Computed values

PBEsol gives ordered PdTe$_{0.25}$Se$_{1.75}$ in P3m1, #156 an electronic density of states near the Fermi level (within about 0.4 eV) of 0.412 states/eV per atom, a highest Γ-point phonon frequency of the simulation cell of 224.7 1/cm and a PdTe$_{2}$–PdSe$_{2}$ mixing energy (P-3m1 endmembers as reference) of 3.601 meV per atom. PET-OMAD-S (machine-learned potential) predicts that Ru$_{7}$Pt in P-6m2, #187 has a Voigt–Reuss–Hill shear modulus of 165.0 GPa, a modulus of elasticity (Hill average) of 421.1 GPa, a c$_{11}$ of 557.0 GPa, a c$_{12}$ of 185.2 GPa, a c$_{13}$ of 188.8 GPa and a c$_{33}$ of 577.3 GPa. LDA predicts that Cu$_{2}$S in Pn-3m, #224 has a volume per atom of 19.0 Å^3/atom. Measurements on Cu2S (P43212) find a volume of 15.02 Å³/atom (diffraction). LDA predicts that ordered In$_{0.8}$Al$_{0.2}$N in I-4m2, #119 (remark: doubtful: the gap is so narrow that the bands may be inverted) has an orientationally averaged effective hole mass (harmonic average) of 0.113 m0. PBEsol gives wurtzite-derived ZnSiN$_{2}$ a volume per atom of 10.3 Å^3/atom. PBEsol predicts that Nb$_{5}$Cu in Cmmm, #65 has an electronic density of states near the Fermi level (within about 0.2 eV) of 1.052 states/eV per atom, a Voigt–Reuss–Hill shear modulus of 53.60 GPa, a modulus of elasticity (Hill average) of 146.3 GPa, a Voigt-Reuss-Hill Poisson ratio ν$_{VRH}$ of 0.365, a longitudinal sound speed in the polycrystalline material of 5.347 km s⁻¹ and a polycrystalline shear wave velocity of 2.466 km s⁻¹. r2SCAN+D3(BJ) gives Sc4RhIn in P4/mmm a net magnetization of 0.42 μB per atom. LDA gives MoNb$_{2}$TaC$_{4}$ in Pmmm, #47 (remark: doubtful: it includes the strain energy of another functional's geometry) an E$_{f}$ of -0.47 eV/atom. MS0 predicts that InGaPSb in Pmm2, #25 (biaxial ε$_{∥}$ = +1%, (100) plane) has a volume per atom of 27.7 Å^3/atom. r²SCAN predicts that famatinite Cu$_{3}$SbS$_{4}$ in I-42m, #121 has a volume per atom of 19.4 Å^3/atom. In the lab, Cu3SbS4 (I-42m) shows a volume of 19.55 Å³/atom (diffraction). HSE06 predicts that V2Ta in P-3m1 has an electronic density of states near the Fermi level (within about 0.2 eV) of 1.232 states/eV per atom and an average Fermi velocity of 3.294 10⁵ m/s. r2SCAN+D3(BJ)-ATM predicts that KZnSO$_{4}$F in C2/c, #15 has an E$_{f}$ of -1.99 eV/atom.